{"compound": "1:2 ordered perovskite barium magnesium tantalate", "method": "r2SCANh", "calculated VBM–CBM gap [eV]": 4.72}
{"compound": "orthorhombic Ge₃SeTe₂", "space_group": "No. 59", "system": "+2% biaxial strain in the (100) plane", "method": "HSE06", "calculated VBM–CBM gap [eV]": 0.55}
{"compound": "monoclinic AgAu₃In", "space_group": "No. 15", "method": "LDA", "calculated VBM–CBM gap [eV]": 0.00}
{"compound": "orthorhombic KCaNb₂O₆", "space_group": "No. 65", "method": "HSE06", "calculated VBM–CBM gap [eV]": 0.00}
{"compound": "monoclinic FeCo₂S₄", "space_group": "No. 12", "method": "HSE06", "remark": "doubtful: the cell isn't fully relaxed", "calculated VBM–CBM gap [eV]": 1.13}
{"compound": "TaPt2Pd", "space_group": "Pmmn", "system": "+1.6% biaxial strain in the (001) plane", "method": "PBEsol", "calculated VBM–CBM gap [eV]": 0.00}
{"compound": "rhombohedral C₃H₁₂AlN", "space_group": "No. 160", "method": "GW (G0W0@HSE06)", "calculated VBM–CBM gap [eV]": 9.17}
{"compound": "tetragonal CsNaLiNiO₂", "space_group": "No. 119", "method": "HSE06", "remark": "doubtful: the run may have ended in a false, metastable or unconverged electronic or spin state", "calculated VBM–CBM gap [eV]": 0.00}
{"compound": "BaBe2CdB2O6F2", "space_group": "P-3", "method": "DD-r2SCANH", "calculated VBM–CBM gap [eV]": 8.08}
{"compound": "trigonal BaLuP₂O₈", "space_group": "No. 164", "system": "+2% biaxial strain in the (0001) plane", "method": "HSE06", "calculated VBM–CBM gap [eV]": 0.00}
{"compound": "triclinic C₃₀H₁₅IN₉", "space_group": "No. 1", "method": "rVV10", "calculated VBM–CBM gap [eV]": 0.00}
{"compound": "rhombohedral FeIn₂SnO₆", "space_group": "No. 148", "system": "no spin", "method": "BEEF-vdW", "calculated VBM–CBM gap [eV]": 0.00}
{"compound": "PdHF6", "space_group": "C2/m", "system": "+1.5% biaxial strain in the (001) plane, other dimensions held", "method": "r2SCAN+D3(BJ)", "calculated VBM–CBM gap [eV]": 0.00}
{"compound": "NbRu4Al3", "space_group": "Cmmm", "method": "TPSS", "calculated VBM–CBM gap [eV]": 0.00}
{"compound": "triclinic SnC₂N₂Se₂", "space_group": "No. 2", "method": "HSE06", "calculated VBM–CBM gap [eV]": 2.88}
{"compound": "zircon-type ScPO4", "space_group": "I41/amd", "system": "+1.6% uniaxial strain along [100]", "method": "LDA", "calculated VBM–CBM gap [eV]": 4.39, "measured": "unstrained ScPO4 (I41/amd): optical gap = 7.0 eV (single crystal, excitonic)"}